DFT results

Calculations on vacancy-ordered double perovskite Cs2TeBr6 (Fm-3m) with r2SCANh yield a calculated smallest direct gap of 2.96 eV.

Calculations on hauerite (MnS2) (Pa-3) with RPBE (remark: in its own antiferromagnetic order) yield a net magnetic moment μ of 0.00 μB per atom.

Calculations on Tl3AsSe3 (R3m) with LAK yield a C$_{33}$ of 22.9 GPa, a C$_{44}$ of 4.2 GPa and a C$_{66}$ of 3.7 GPa. In experiments on Tl3AsSe3 (R3m), the C33 is 37.2 GPa (acoustic velocity) and the C44 is 8.15 GPa (acoustic velocity).

With r2SCAN+rVV10, we obtain for kesterite CZGS (I$\bar{4}$) a ΔH$_f$ of -0.57 eV per atom.

Calculations on NaB$_3$O$_5$ (sodium triborate) (P2$_1$/c) with r2SCAN+rVV10 yield a cell volume per atom of 10.8 Å³ per atom. In experiments on it, the volume is 11.12 Å³/atom (diffraction).

With rVV10, we obtain for KOH (P21/c) an a-axis lattice constant of 5.645 Å, a unit-cell edge length b of 3.946 Å, a cell length c of 7.879 Å and an interaxial angle β of 110.91 degrees. As measured, it has a = 5.947 Å (77 K, neutron powder diffraction, on the paper's own axes).

With SCAN, we obtain for cubic boron monoarsenide a cell volume per atom of 13.6 Å³ per atom. As measured, BAs (F-43m) has a volume of 13.63 Å³/atom (diffraction).

Calculations on orthoferrite TmFeO$_3$ with revPBE+D3 yield a ΔH$_f$ of -2.44 eV per atom.

Calculations on WB4 (P63/mmc) with SCAN yield a ΔH$_f$ of -0.18 eV per atom.

Calculations on A15 PbNb$_3$ (Pm$\bar{3}$n) with rev-vdW-DF2 yield a ΔH$_f$ of 0.11 eV per atom. As measured, it has a formation enthalpy of -0.1078 eV/atom (high-temperature direct synthesis calorimetry).

With vdW-DF2, we obtain for beta-iron monoboride a cell volume per atom of 8.3 Å³ per atom. When it is measured, the volume is 8.23 Å³/atom (300 K, diffraction).

Calculations on TaTlS$_3$ (Pnma) with HSEsol yield a calculated smallest direct gap of 0.91 eV. In experiments on it, the optical gap is 0.78 eV (at an unstated temperature).

With vdW-DF-cx, we obtain for InMnNi$_2$ (Fm$\bar{3}$m) a ΔH$_f$ of -0.09 eV per atom. As measured, InMnNi2 (Fm-3m) has a formation enthalpy of -98 kJ/mol (give or take 0.021, by direct reaction calorimetry).

With OFR2, we obtain for jalpaite (CuAg$_3$S$_2$) a ΔH$_f$ of -0.08 eV per atom.

Calculations on fergusonite lanthanum orthoniobate with HSEsol yield a calculated smallest direct gap of 5.40 eV. Measurements on it find an optical gap of 4.35 eV (from a fit that allows for excitons, at an unstated temperature, by diffuse reflectance, on a powder).

With PBE+D3, we obtain for LiN$_3$ (lithium azide) (C2/m) an a-axis lattice constant of 5.552 Å, a unit-cell edge length b of 3.295 Å, a cell length c of 4.925 Å and an interaxial angle β of 106.30 degrees. In the lab, it shows a = 5.627, b = 3.319, c = 4.979 Å (on the paper's own axes).